First-principles data

- Zn5Pd (space group No. 38): r2SCAN+rVV10 cell volume per atom 14 Å³ per atom
- Cu2YLaSi2 (space group No. 164): r2SCAN+D3(BJ)-ATM cell volume per atom 20 Å³ per atom
- NiRhY3 (space group No. 11): GGA-PBEsol cell volume per atom 22 Å³ per atom
- ordered WSe0.5Te1.5 (space group No. 10): rVV10 cell volume per atom 25 Å³ per atom
- Ga5Ru2Ca (space group No. 12): r2SCAN+D3(BJ)-ATM cell volume per atom 17 Å³ per atom
- Cu6Ag (space group No. 148): EAM (force field) cell volume per atom 13 Å³ per atom
- SnInTa6 (space group No. 200): SevenNet-0 (machine-learned potential) cell volume per atom 19 Å³ per atom
- In4AuCu (space group No. 97): GAM cell volume per atom 22 Å³ per atom
- Cu2Ni (space group No. 164): r2SCAN+rVV10 cell volume per atom 11 Å³ per atom
- SnScBa2O6 (space group No. 123): r2SCAN+D3(BJ)-ATM cell volume per atom 14 Å³ per atom
- Pt5Sc (space group No. 191): MACE-MPA-0 (machine-learned potential) cell volume per atom 18 Å³ per atom
- MnSn4TeSe4 (space group I4/m): MACE-MPA-0 (machine-learned potential) cell volume per atom 27 Å³ per atom
- PtBaGe3 (space group No. 42): GGA-PBEsol cell volume per atom 21 Å³ per atom; vs measured: PtBaGe3 (I4mm): volume 21.31 Å³/atom (293 K, diffraction)
- ScPt5Sb (space group P4/mmm): r²SCAN cell volume per atom 17 Å³ per atom
- AlFe2LaO6 (space group No. 44): GGA-PBEsol (remark: doubtful) cell volume per atom 10 Å³ per atom
- ordered AgInSe1.5S0.5 (space group No. 7): r²SCAN cell volume per atom 27 Å³ per atom
- SrHN (space group Cmcm): GGA-PBEsol cell volume per atom 15 Å³ per atom
- BeLiN (space group No. 14): PET-OMat-S (machine-learned potential) cell volume per atom 9 Å³ per atom; vs measured: volume 8.58 Å³/atom (diffraction)
- InCdSbSe (space group No. 160): r²SCAN cell volume per atom 32 Å³ per atom
- Fe2P-type Pt2Ge (space group No. 189): r²SCAN cell volume per atom 15 Å³ per atom
- AlCu6 (space group No. 166): EAM (force field) cell volume per atom 12 Å³ per atom
- SrSiBi2O8 (space group No. 147): HSE cell volume per atom 14 Å³ per atom
- ordered W0.5Mo0.5SeTe (space group No. 8): rVV10 cell volume per atom 24 Å³ per atom
- MgCa2Te3 (space group No. 71): r²SCAN cell volume per atom 31 Å³ per atom
- Zr6MoW3 (space group Amm2): GGA-PBEsol (remark: doubtful: it relaxed to a cell whose proportions differ from the given one's by over 8%) cell volume per atom 19 Å³ per atom
- lutetium orthoniobate (space group No. 12): GGA-PBEsol cell volume per atom 15 Å³ per atom
- Mo2NbC3 (space group No. 190): HSE cell volume per atom 11 Å³ per atom
- Bi2Cs4O5 (space group No. 8): r²SCAN cell volume per atom 28 Å³ per atom
- ordered PdIn0.5Ga0.5 (space group No. 123): PET-MAD-S 1.6 (machine-learned potential) cell volume per atom 16 Å³ per atom
- Sn3AlIr2Cd2 (space group No. 8): r²SCAN cell volume per atom 20 Å³ per atom
- PtAl4Ge (space group P4/mmm): GGA-PBEsol cell volume per atom 18 Å³ per atom
- Sr2PbS3 (space group C2/c): SevenNet-l3i5 (machine-learned potential) cell volume per atom 28 Å³ per atom